Computed values

Task: estimate the r²SCAN+rVV10 result for Ba2MgZnBi4 (I-4m2).
Answer: bare Drude plasma energy 3.58 eV, minimum unscreened plasma energy over polarizations 0.30 eV, energy of the lowest plasmon mode 1.59 eV, above-plasmon transparency window width 0.00 eV, opaque-surface solar absorptance α_sol 53 % and T_lum (film thickness 10 nm) 42 %

Q: What does DFT (r2SCAN) give for Pd3AgB (Pm-3m)?
A: The number of electrons in occupied 4d states per Pd atom is 9.3, the band center ε_4d − E_F of occupied Pd states is -3.12 eV, the number of electrons in occupied 4d states per Ag atom is 9.9, the band center ε_4d − E_F of occupied Ag states is -3.85 eV, the number of electrons in occupied 2p states per B atom is 2.3 and the band center ε_2p − E_F of occupied B states is -4.82 eV.

Task: estimate the r²SCAN+U+rVV10 result for Bi2MnCl8 (C2/m).
Answer: electron m* (∥ b) 0.42 mₑ, electron effective mass at 28° from [101] 1.2 mₑ and electron effective mass at 21° from [10−1] 9.1 mₑ

Q: What does r²SCAN+rVV10 shifted to the HSE06 gap give for Cs2ThAt6 (Fm-3m)?
A: The photon energy at which the direct absorption coefficient reaches 10 μm⁻¹ is 3.69 eV, the coefficient of direct absorption for 589 nm light is 0.00 per μm and the η_max of an ideal 0.5 μm thick solar cell (direct transitions only) is 1.2 %.

Task: estimate the DFT (r2SCAN) result for Y4Mg (R-3m).
Answer: NN Y–Mg separation 3.39 Å and smallest yttrium–yttrium separation d_min 3.58 Å

Task: estimate the r²SCAN+rVV10 shifted to the HSE06 gap result for CsTbZnS3 (Cmcm).
Answer: long-wavelength refractive index 2.17, optical dielectric constant 4.70, refractive index at 589 nm 2.26, double refraction at long wavelengths 0.100, birefringence value (Δn) at λ = 589 nm 0.119 and constringence 18

Task: estimate the DFT (r2SCAN) result for Sc2Pt2Ga3Al (Cm).
Answer: C11 230 GPa, C12 84.4 GPa, C13 78.3 GPa, C22 221 GPa, C23 119 GPa and C33 159 GPa

Task: estimate the DFT (r2SCAN) result for In (R-3m).
Answer: bulk modulus B_0 40 GPa
In the lab, In (I4/mmm) shows a bulk modulus of 41.8 GPa (synchrotron powder X-ray diffraction to 56 GPa).

Q: What does DFT (r2SCAN) give for Pd3Ag6Au2 (P-1)?
A: The unscreened plasma frequency is 5.93 eV, the root-mean-square Fermi velocity is 9.32 ×10⁵ m/s, the product of resistivity and mean free path is 13.5 ×10⁻¹⁶ Ω m², the ħω_p,min is 5.17 eV, the largest intraband plasma frequency is 6.35 eV and the electrical resistivity times electron mean free path (ρ·λ) for transport along the best axis is 11.9 ×10⁻¹⁶ Ω m².

Q: What does hybrid DFT (HSE06) give for V2O3F (Cmcm)?
A: The theoretical smallest direct band-gap energy E_g,dir is 2.05 eV.

Task: estimate the DFT (r2SCAN) result for YMg4Ir (Pmma).
Answer: ratio of absorption cross-section to particle volume for a small sphere suspended in water at wavelengths of 400 to 700 nm 22 μm²/μm³ and ratio of absorption cross-section to particle volume for a small sphere suspended in water at wavelengths of 700 to 1350 nm 4.6 μm²/μm³

Task: estimate the DFT (r2SCAN) result for NbPt3Al2 (P4/mmm).
Answer: CIE L* 77, a* -1, CIELAB yellow-blue coordinate b* 2 and metric chroma C*_ab 3